Simulation summary

1. BGaAl3As5 (Imm2): DFT (PBEsol) cell volume per atom 21 Å3/atom
2. rhombohedral As3 In4 N1 (R3m), (0001)-plane biaxial strain: -0.8%: DFT (PBEsol) cell volume per atom 25 Å3/atom
3. rhombohedral ordered GaP0.8Sb0.2 (R3m), P = 3 GPa: hybrid DFT (HSE06) cell volume per atom 21 Å3/atom
4. monoclinic Ac1 Cs2 La1 Se4 (P2/m): hybrid DFT (HSE06) cell volume per atom 38 Å3/atom
5. orthorhombic Mg1 Pb2 S1 Se2 (Imm2): DFT (PBEsol) cell volume per atom 25 Å3/atom
6. orthorhombic O3 Sc2 (Immm): vdW-DF3-opt2 cell volume per atom 13 Å3/atom; vs experiment: O3 Sc2 (Ia-3): volume 11.92 Å³/atom (diffraction)
7. cubic Al1 Cr1 Mn1 W1 (F-43m): MACE-MPA-0 (machine-learned potential) cell volume per atom 13 Å3/atom
8. cubic Co1 Cr2 (Fd-3m), (111)-plane biaxial strain: -0.5%: r2SCAN+rVV10 cell volume per atom 11 Å3/atom